Calculated properties

1. In6Ga2P3As5 (P1, no. 1), neutral As-site vacancy (V(As)) (site 2 of 5), 32-site supercell: BEEF-vdW (remark: doubtful) total spin moment ms of the cell 0.223 μB, largest on-site spin moment 0.027 μB
2. hexagonal gadolinia (P-3m1, no. 164), substitutional Hf impurity at the Gd site (Hf(Gd)), 1 of 12 replaced: B1WC (remark: doubtful) total spin moment ms of the cell 77 μB, largest on-site spin moment 6.834 μB
3. LaCoC (P21/c, no. 14), (010)-oriented surface, 9.3 Å thick film: HSE12s+SOC work function Φ 2.56 eV
4. triiron aluminide (Fe3Al) (P63/mmc, no. 194), (10-11)-oriented surface, 9.0 Å thick film: PET-OMat-S (machine-learned potential) surface energy per unit area 2.28 J/m²
5. Co3PtNi2 (P3m1, no. 156), (11-20)-oriented surface, 3.8 Å thick film: HSEsol largest on-site spin moment 2.306 μB
6. Sc3RhGa3Si2 (P-62m, no. 189): r2SCAN density of states N(E) averaged over approximately EF ± 0.2 eV 0.278 states/eV per atom
7. Sc3In3Ga2N8 (Pm): r2SCAN lattice constant a 5.924 angstrom, unit-cell parameter b 3.445 angstrom, unit-cell edge length c 11.03 angstrom
8. Ag6Al (R-3, no. 148), (0001)-oriented surface, 9.3 Å thick film: r2SCAN surface energy per unit area 0.95 J/m²
9. HfTa2Se6 (C2/m, no. 12): TM density of states N(E) averaged over approximately EF ± 0.2 eV 0.499 states/eV per atom
10. Pt10InGa5 (P2/m): LDA density of states N(E) averaged over approximately EF ± 0.4 eV 0.298 states/eV per atom
11. LiCa4B3N6 (Im-3m, no. 229): HSE06 calculated widest band gap in the vicinity of the Fermi level 3.344 eV, calculated energy gap between occupied and unoccupied states 3.344 eV
12. Hf3ZrS2Se6, neutral Hf-site vacancy (V(Hf)) (site 3 of 3) in a sheet, 36-site supercell: PBEsol ionization energy 5.84 eV
13. Sn2PtSe5S (Cm, no. 8): rev-vdW-DF2 mixing enthalpy with respect to C2/m Sn2PtS6 and C2/m Sn2PtSe6 13.77 meV/atom
14. Cd3Zn2S5 (Cm, no. 8), substitutional Ga impurity at the Cd site (Ga(Cd)) (site 2 of 3), 1 of 9 replaced: PBEsol+D3 calculated widest band gap in the vicinity of the Fermi level 0.972 eV, calculated energy gap between occupied and unoccupied states 0.000 eV
15. MgLaCuGa2 (I-4m2, no. 119), (100)-oriented surface, 8.5 Å thick film: HSE06 density of states N(E) averaged over approximately EF ± 0.2 eV 0.382 states/eV per atom
16. Co3Sn2S2 (R-3m, no. 166): MS2 density of states N(E) averaged over approximately EF ± 0.4 eV 0.574 states/eV per atom, spin polarization near the Fermi level -19.74 %, largest on-site spin moment 0.826 μB; vs measured: ordered moment 0.3 μB (rhombohedral shandite, for Co, earlier transport measurements as cited)
17. TaMnNi14 (P4/mmm, no. 123), neutral Ni-site vacancy (V(Ni)) (site 2 of 5), relative to the pure elements, supercell of 32 atoms: PBEsol defect formation energy 1.29 eV
18. HfAsO4F (C2/m), neutral As interstitial, 28-atom cell, from the pure elements: HSE06 (remark: doubtful) defect formation energy 2.80 eV
19. magnesium orthogermanate (Mg2GeO4) (I41/amd, no. 141), substitutional Ti impurity at the Ge site (Ti(Ge)), 1 of 4 replaced: r2SCAN0 calculated widest band gap in the vicinity of the Fermi level 6.785 eV, calculated energy gap between occupied and unoccupied states 6.785 eV; vs measured: Mg2GeO4 (spinel, Fd-3m): optical gap 5.1 eV (film, spectroscopic ellipsometry)
20. PbFCl-type NdSF, (001)-oriented surface, 13.6 Å thick film: PBEsol (remark: doubtful: the run may have ended in a false, metastable or unconverged electronic or spin state) largest on-site spin moment 3.030 μB
21. Sc2VC2 (C2/c, no. 15): PET-MAD-S 1.6 (machine-learned potential) cell volume per atom 13.6 A^3/atom
22. HfTa3C2As2 (P3m1, no. 156): HSE06 density of states N(E) averaged over approximately EF ± 0.2 eV 0.209 states/eV per atom
23. V6CrOs4Ru (Imm2, no. 44): PBEsol formation enthalpy -0.27 eV atom⁻¹
24. NaO2 (Pa-3), (001) surface, 10.9 Å film: PBEsol EA 3.21 eV
25. HfSSe (P1, no. 1), substitutional As impurity at the Se site (As(Se)) (site 1 of 5), 1 of 10 replaced: r2SCAN+D3(BJ) lattice constant a 3.682 angstrom, unit-cell parameter b 6.970 angstrom, unit-cell edge length c 14.28 angstrom, ⟨d⟩ from the doped site to its 3 NNs 2.661 angstrom, relative change in volume per atom -1.383 %
26. La3Pd (Cmcm), (110) surface, 11.0 Å film: PET-OMat-S (machine-learned potential) surface energy per unit area 0.85 J/m²
27. ferroferric oxide (Fe3O4) (Amm2, no. 38), substitutional B impurity at the Fe site (B(Fe)) (site 1 of 2), 1 of 18 replaced: HISS total spin moment ms of the cell 5 μB, largest on-site spin moment 4.173 μB
28. DyHg (Pm-3m, no. 221), (110)-oriented surface, 5.2 Å thick film: MS0 calculated band-gap energy 0.00 eV
29. Cu8In (I4/mmm, no. 139), (100)-oriented surface, 3.9 Å thick film: PBEsol surface energy per unit area 1.78 J/m²
30. TiAg3Zn12 (P4/mmm, no. 123): PBEsol density of states N(E) averaged over approximately EF ± 0.4 eV 0.328 states/eV per atom
31. Cd2ZnS3 (Cm, no. 8): HSE06 calculated widest band gap in the vicinity of the Fermi level 2.374 eV, calculated energy gap between occupied and unoccupied states 2.374 eV
32. CdZn5S3Se3 (R3, no. 146), neutral S-site vacancy (V(S)) (site 1 of 3), 24-site supercell: HSE06 average outward breathing displacement of the defect's nearest neighbours 0.051 angstrom, largest atomic shift in the host crystal 0.758 angstrom